First-principles data

With PBEsol, we obtain for β-cristobalite silica (Fd-3m) (+0.5% (111) biaxial strain) (remark: without LO-TO splitting) a top zone-centre optical mode of 1175 cm^-1. In experiments on unstrained SiO2 (P42/mnm), the highest zone-centre phonon is 966.2 cm⁻¹ (Raman).
With MACE-MPA-0+D3(BJ) (machine-learned potential), we obtain for GeZr3O8 (C222) (on the lattice of HfZr3O8) (remark: without LO-TO splitting) a top zone-centre optical mode of 701 cm^-1.
Calculations on YAlN2 (R-3m) with MACE-MPA-0 (machine-learned potential) (remark: without LO-TO splitting) yield a top zone-centre optical mode of 654 cm^-1.
With PBE, we obtain for TiWAl2 (P4/mmm) (remark: without LO-TO splitting) a top zone-centre optical mode of 306 cm^-1.
Calculations on cubic indium phosphide (F-43m) (-1% (001) biaxial strain) with PET-OMat-S (machine-learned potential) (remark: without LO-TO splitting) yield a top zone-centre optical mode of 289 cm^-1. As measured, unstrained InP (zinc blende, F-43m) has a highest zone-centre phonon of 305 cm⁻¹ (single crystal, 300 K, Raman scattering).
With MACE-MPA-0 (machine-learned potential), we obtain for Al2AsSb (P3m1) (remark: without LO-TO splitting) a top zone-centre optical mode of 334 cm^-1.
Calculations on YInN2 (Cmmm) with PET-OMat-S (machine-learned potential) (remark: without LO-TO splitting) yield a top zone-centre optical mode of 527 cm^-1.
With MACE-MPA-0 (machine-learned potential), we obtain for SmAuSi (P4/nmm) (remark: without LO-TO splitting) a top zone-centre optical mode of 244 cm^-1.
With r2SCAN+D4, we obtain for Mg3Zn2CdSe6 (P31m) (remark: without LO-TO splitting) a top zone-centre optical mode of 297 cm^-1.
Calculations on B3Al3As3Bi2Sb (Cm) with MACE-MPA-0 (machine-learned potential) (remark: without LO-TO splitting) yield a top zone-centre optical mode of 380 cm^-1.
With PBEsol, we obtain for Zr2CN (P4/mmm) (+1.5% biaxial strain in the (100) plane) (remark: without LO-TO splitting) a top zone-centre optical mode of 517 cm^-1.
With PET-MAD-S 1.6 (machine-learned potential), we obtain for HfZr2TiSi4 (Pmm2) (remark: without LO-TO splitting) a top zone-centre optical mode of 375 cm^-1.
With PET-OMat-S (machine-learned potential), we obtain for Ni3Au3Sn2 (Pmm2) (remark: without LO-TO splitting) a top zone-centre optical mode of 198 cm^-1.
With MACE-MPA-0 (machine-learned potential), we obtain for CaF2-type cobalt disilicide (remark: without LO-TO splitting) a top zone-centre optical mode of 316 cm^-1.
Calculations on Si3Sn (Cm) with PBEsol (remark: without LO-TO splitting) yield a top zone-centre optical mode of 392 cm^-1.
Calculations on Na4SSe (Amm2) with PBE (remark: without LO-TO splitting) yield a top zone-centre optical mode of 247 cm^-1.
With Tersoff (force field), we obtain for wurtzite beryllium oxide (P63mc) (under biaxial strain of +2.4% in the (10-10) plane, other dimensions fixed) (remark: without LO-TO splitting) a top zone-centre optical mode of 1149 cm^-1. In experiments on unstrained BeO (bromellite, P63mc), the highest zone-centre phonon is 1097 cm⁻¹ (Raman).
Calculations on MgZn2O3 (P3m1) (+0.75% (0001) biaxial strain) with vdW-DF-cx (remark: without LO-TO splitting) yield a top zone-centre optical mode of 585 cm^-1.
With MACE-MPA-0 (machine-learned potential), we obtain for Fe2MnNi (P4/mmm) (remark: without LO-TO splitting) a top zone-centre optical mode of 264 cm^-1.
With MACE-MPA-0 (machine-learned potential), we obtain for Ni2Co3Al3 (P4mm) (remark: without LO-TO splitting) a top zone-centre optical mode of 360 cm^-1.
With PBE, we obtain for diamond-cubic Ge (Fd-3m) (remark: without LO-TO splitting) a top zone-centre optical mode of 275 cm^-1. In experiments on Ge (Fd-3m), the highest zone-centre phonon is 300 cm⁻¹ (at room temperature, by Raman spectroscopy, on intrinsic Ge).
With PBEsol, we obtain for rock-salt barium telluride (Fm-3m) (remark: without LO-TO splitting) a top zone-centre optical mode of 96 cm^-1.
With PBEsol, we obtain for IrRh2Al (P4/mmm) (remark: without LO-TO splitting) a top zone-centre optical mode of 320 cm^-1.
Calculations on CuI (P4/nmm) (-2% uniaxial strain along [110]) with r2SCAN+rVV10 (remark: without LO-TO splitting) yield a top zone-centre optical mode of 149 cm^-1. In experiments on unstrained CuI (F-43m), the highest zone-centre phonon is 133 cm⁻¹ (single crystal, 80 K, Raman).
With MACE-MPA-0 (machine-learned potential), we obtain for CdCuGa4O8 (F-43m) (remark: without LO-TO splitting) a top zone-centre optical mode of 688 cm^-1.
With PET-OMAD-S (machine-learned potential), we obtain for rutile vanadium dioxide (P42/mnm) (remark: without LO-TO splitting) a top zone-centre optical mode of 690 cm^-1. In the lab, VO2 (low-temperature phase, P21/c) shows a highest zone-centre phonon of 710 cm⁻¹ (infrared-active, E perpendicular to a_m, infrared spectroscopy).
With PET-OMAD-S (machine-learned potential), we obtain for BaTaO3 (Pm-3m) (-1.5% (111) biaxial strain) (remark: without LO-TO splitting) a top zone-centre optical mode of 592 cm^-1.
With SevenNet-l3i5 (machine-learned potential), we obtain for Zr6CB5 (C2/m) (remark: without LO-TO splitting) a top zone-centre optical mode of 544 cm^-1.
Calculations on Sn2GePb (Pmm2) with PET-MAD-S 1.6 (machine-learned potential) (remark: without LO-TO splitting) yield a top zone-centre optical mode of 207 cm^-1.
With EAM (force field), we obtain for FeNi2 (I4/mmm) (remark: without LO-TO splitting) a top zone-centre optical mode of 262 cm^-1.
With PBEsol, we obtain for InAlP2 (P3m1) (remark: without LO-TO splitting) a top zone-centre optical mode of 411 cm^-1.
Calculations on Cu3NbSe3S (R3m) with PET-OMat-S (machine-learned potential) (remark: without LO-TO splitting) yield a top zone-centre optical mode of 400 cm^-1.